Simulation summary

| Crystal | Symmetry | System | observed | Method | Remark | Result |
|---|---|---|---|---|---|---|
| L12 Pt3Fe | - | - | volume = 14.42 Å³/atom (diffraction) | r2SCAN | not the ground state | atomic volume 14.7 Å³ per atom |
| GeSiO4 | I-4 | -3% uniaxial deformation along [100] | - | PBEsol | - | effective mass of electrons 0.55 m0 |
| HfZrO4 | Pc | +1.6% uniaxial strain along [010] | - | SCAN | - | hole effective mass mh* harmonically averaged over directions 2.086 m0 |
| ScInN2 | R-3m | - | - | PBE0 | - | theoretical bandgap energy 3.74 eV |
| W3ReS5Se3 | P3m1 | - | - | optB88-vdW | - | magnetization M 0.00 μ_B/atom |
| wurtzite CdTe | P63mc | +1% biaxial strain parallel to (0001) | CdTe (P63mc): band gap = 1.47 eV (film, UV-Vis absorption) | GLLB-SC | - | theoretical minimum direct band gap 1.479 eV |
| SiGe2N4 | P21/m | +3% biaxial strain in the (010) plane | - | PET-OMat-S (machine-learned potential) | - | atomic volume 12.6 Å³ per atom |
| Pb2AsI | Amm2 | - | - | rev-vdW-DF2 | - | enthalpy of formation -0.20 eV/atom |
| Fe3In2 | R-3m | +1% biaxial strain in the (0001) plane, other dimensions held | - | PBEsol | - | average nearest-neighbour interatomic distance 2.538 Å; minimum first-shell coordination distance d_min of Fe 2.434 Å; maximum first-shell Fe–neighbour separation r_max 2.798 Å |
| Ga5AlAs5Sb | P3m1 | - | - | PBEsol | - | K0 65 GPa |
| Zn2InAlO5 | P63/mmc | +1% biaxial strain parallel to (0001) | - | r²SCAN+rVV10 | - | theoretical minimum direct band gap 2.122 eV |
| MnFe2CoNi8 | P4mm | - | - | PET-OMat-S (machine-learned potential) | - | lowest Γ-point phonon frequency excluding acoustic modes (imaginary reported as negative) 111.8 1/cm |